How well do first-principles methods describe LiPdGaF6 (P-31c)?

### Lattice constant c
| source | value | notes |
|---|---|---|
| lab | 9.237 Å | single crystal, single-crystal four-circle diffractometry |
| r²SCAN | 9.166 Å | calculated |

### Lattice constant a
| source | value | notes |
|---|---|---|
| lab | 5.057 Å | single crystal, single-crystal four-circle diffractometry |
| r²SCAN | 5.066 Å | calculated |